Computed values

## B2 CoFe
PW91 results
density of states within about 0.2 eV of the Fermi energy: 0.750 states/eV per atom
mean magnitude of the group velocity on the Fermi surface: 3.769 10⁵ m/s
spin polarization ratio near the Fermi energy: -57.89 %
largest atomic spin magnetic moment: 2.756 μB
observed: ordered moment 2.8 μB (for Fe, ordered alloy, approximate, neutron diffraction and magnetization)

## indium lithium oxide InLiO (space group P4/mmm), +4.5% (110) biaxial strain
WC results
density of states within about 0.2 eV of the Fermi energy: 0.174 states/eV per atom
mean magnitude of the group velocity on the Fermi surface: 6.706 10⁵ m/s

## Pd-Ag-Cu-Sn compound PdAg₃Cu₂Sn₂ (space group Pm), +1% (100) biaxial strain
DFT-PBEsol results
density of states within about 0.2 eV of the Fermi energy: 0.323 states/eV per atom
E_strained − E_unstrained: 1.434 meV/atom
average in-plane stress (σ_xx + σ_yy)/2 (tensile > 0): 1.466 GPa

## Zr-Zn compound Zr₂Zn (space group I4/mmm)
DFT (LDA) results
density of states within about 0.2 eV of the Fermi energy: 1.097 states/eV per atom
mean magnitude of the group velocity on the Fermi surface: 3.342 10⁵ m/s

## TaNiAl2 (space group Fm-3m)
DFT (r2SCAN) results
density of states within about 0.2 eV of the Fermi energy: 0.746 states/eV per atom
mean magnitude of the group velocity on the Fermi surface: 3.319 10⁵ m/s

## magnesium tin sulfide MgSnS₂ (space group P4/mmm), constrained to the MgPbS₂ lattice
DFT-PBE results
density of states within about 0.2 eV of the Fermi energy: 0.052 states/eV per atom

## Co-Rh-Al compound CoRhAl₂ (space group P4/mmm)
DFT-PBE results
density of states within about 0.2 eV of the Fermi energy: 0.330 states/eV per atom
mean magnitude of the group velocity on the Fermi surface: 3.783 10⁵ m/s
spin polarization ratio near the Fermi energy: 32.22 %
largest atomic spin magnetic moment: 0.345 μB

## NbWGeSi₃ (space group Amm2), +3.6% (100) biaxial strain
DFT-PBE results
density of states within about 0.2 eV of the Fermi energy: 0.292 states/eV per atom
E_strained − E_unstrained: 50.10 meV/atom
average in-plane stress (σ_xx + σ_yy)/2 (tensile > 0): 13.77 GPa

## Ni6BSi2 (space group P-62m)
RPBE results
density of states within about 0.2 eV of the Fermi energy: 0.442 states/eV per atom

## ordered W₀.₅Mo₀.₅N (space group Pmm2), under uniaxial strain of +0.75% in the [100] direction
LAK results
density of states within about 0.2 eV of the Fermi energy: 0.519 states/eV per atom
mean magnitude of the group velocity on the Fermi surface: 5.528 10⁵ m/s

## PtNi2 (space group I4/mmm), on the lattice of PtCu2
TPSS results
density of states within about 0.2 eV of the Fermi energy: 1.258 states/eV per atom
mean magnitude of the group velocity on the Fermi surface: 3.058 10⁵ m/s
spin polarization ratio near the Fermi energy: -63.04 %
largest atomic spin magnetic moment: 0.743 μB

## BaSiSb₂ (space group P3m1), constrained to the EuSiSb₂ lattice
DFT-PBE results
density of states within about 0.2 eV of the Fermi energy: 0.843 states/eV per atom
mean magnitude of the group velocity on the Fermi surface: 3.251 10⁵ m/s

## InSb (space group P4/mmm)
PBEsol+D3(BJ) results
density of states within about 0.2 eV of the Fermi energy: 0.521 states/eV per atom
mean magnitude of the group velocity on the Fermi surface: 10.89 10⁵ m/s

## Ti-Ag-Cu compound Ti₄AgCu₃ (space group Amm2), (001) biaxial strain, ε_∥ = +2%, ε_⊥ = 0
DFT-PBE results
density of states within about 0.2 eV of the Fermi energy: 0.653 states/eV per atom
E_strained − E_unstrained: 10.56 meV/atom
average in-plane stress (σ_xx + σ_yy)/2 (tensile > 0): 5.102 GPa

## ordered NiGe₀.₅Si₀.₅ (space group P2₁/m)
DFT-PBEsol results
density of states within about 0.2 eV of the Fermi energy: 0.288 states/eV per atom

## sodium lithium barium nitride NaLiBa₆N₂ (space group P6̄m2), +1% (0001) biaxial strain
DFT-PBEsol results
density of states within about 0.2 eV of the Fermi energy: 0.765 states/eV per atom
E_strained − E_unstrained: 0.639 meV/atom
average in-plane stress (σ_xx + σ_yy)/2 (tensile > 0): 0.298 GPa

## lead silicide Pb₃Si₅ (space group P3m1), +4.5% [112̄0]/[11̄00] shear strain
rev-vdW-DF2 results
density of states within about 0.2 eV of the Fermi energy: 0.265 states/eV per atom
E_strained − E_unstrained: 4.182 meV/atom
shear stress: 0.976 GPa

## antifluorite Mg2Sn (space group Fm-3m), +3% shear strain between [001] and [110]
DFT-PBE results
density of states within about 0.2 eV of the Fermi energy: 0.099 states/eV per atom
E_strained − E_unstrained: 2.149 meV/atom
shear stress: 0.860 GPa

## lead tin telluride PbSnTe₂ (space group Pmma), (001) biaxial strain, ε_∥ = +1%, ε_⊥ = 0
optB88-vdW results
remark: doubtful
density of states within about 0.2 eV of the Fermi energy: 0.057 states/eV per atom

## Nb-Co-Pt compound NbCo₂Pt (space group P4/mmm)
r²SCAN+rVV10 results
density of states within about 0.2 eV of the Fermi energy: 0.331 states/eV per atom
mean magnitude of the group velocity on the Fermi surface: 3.663 10⁵ m/s
spin polarization ratio near the Fermi energy: -43.06 %
largest atomic spin magnetic moment: 0.801 μB

## molybdenum ruthenium nitride MoRuN₂ (space group Pnnm)
DFT-PBE results
density of states within about 0.2 eV of the Fermi energy: 0.779 states/eV per atom

## VSiC₂ (space group P3m1)
TPSS results
density of states within about 0.2 eV of the Fermi energy: 0.225 states/eV per atom

## Pt₃S₂Se₄ (space group C2/m), C2/m ordering, 50% unlike pairs
PBE+D3(BJ) results
remark: doubtful
density of states within about 0.2 eV of the Fermi energy: 0.174 states/eV per atom

## Sb₂FeAlO₆ (space group C2/m)
DFT-PBEsol results
density of states within about 0.2 eV of the Fermi energy: 0.299 states/eV per atom
spin polarization ratio near the Fermi energy: -63.23 %

## hafnium niobium nitride Hf₂NbN₃ (space group I4/mmm)
DFT (r2SCAN) results
remark: doubtful
density of states within about 0.2 eV of the Fermi energy: 0.344 states/eV per atom

## Fe₂PCl (space group P4̄m2)
DFT-PBEsol results
density of states within about 0.2 eV of the Fermi energy: 0.811 states/eV per atom
mean magnitude of the group velocity on the Fermi surface: 1.881 10⁵ m/s
spin polarization ratio near the Fermi energy: -72.06 %
largest atomic spin magnetic moment: 2.181 μB

## MnInAl (space group Fmmm)
DFT-PBE results
density of states within about 0.2 eV of the Fermi energy: 0.578 states/eV per atom
spin polarization ratio near the Fermi energy: -17.93 %
largest atomic spin magnetic moment: 2.252 μB

## Ca-Pb compound Ca₃Pb (space group Pm3̄m)
DFT (r2SCAN) results
remark: doubtful
density of states within about 0.2 eV of the Fermi energy: 0.142 states/eV per atom

## Hf₂Ti₂C₃N (space group R3m)
TPSS results
density of states within about 0.2 eV of the Fermi energy: 0.182 states/eV per atom

## ScV₂N₂I (space group P6̄m2)
AM05 results
density of states within about 0.2 eV of the Fermi energy: 0.701 states/eV per atom

## VW2N3 (space group Amm2), +6.75% shear strain between [010] and [100]
DFT-PBE results
density of states within about 0.2 eV of the Fermi energy: 0.518 states/eV per atom
E_strained − E_unstrained: 21.96 meV/atom
shear stress: 10.43 GPa

## Ni (space group Fm-3m)
DFT-PBE results
density of states within about 0.2 eV of the Fermi energy: 1.684 states/eV per atom
mean magnitude of the group velocity on the Fermi surface: 2.782 10⁵ m/s
spin polarization ratio near the Fermi energy: -79.32 %
G_VRH: 92.82 GPa
Young's modulus (Voigt–Reuss–Hill average): 240.4 GPa
stiffness matrix element C11: 270.9 GPa
observed: shear modulus 77 GPa (approximate), Young's modulus 210 GPa (fcc), C11 248.1 GPa (single crystal, 300 K)